Calculated properties

Pd<sub>2</sub>InAl [#123] by hybrid DFT (HSE06) => atomic volume 15.9 Å³ per atom
CoBi [P63/mmc] by DFT (LDA) => E<sub>f</sub> 0.10 eV atom⁻¹
AgAlTe<sub>2</sub> [#31] by hybrid DFT (HSE06) => atomic volume 31.1 Å³ per atom [experimental value: AgAlTe2 (I-42d): volume 29.31 Å³/atom (diffraction)]
Ba3Sr3As4P2 [P-62m] by HISS => CBM effective mass 0.28 m_e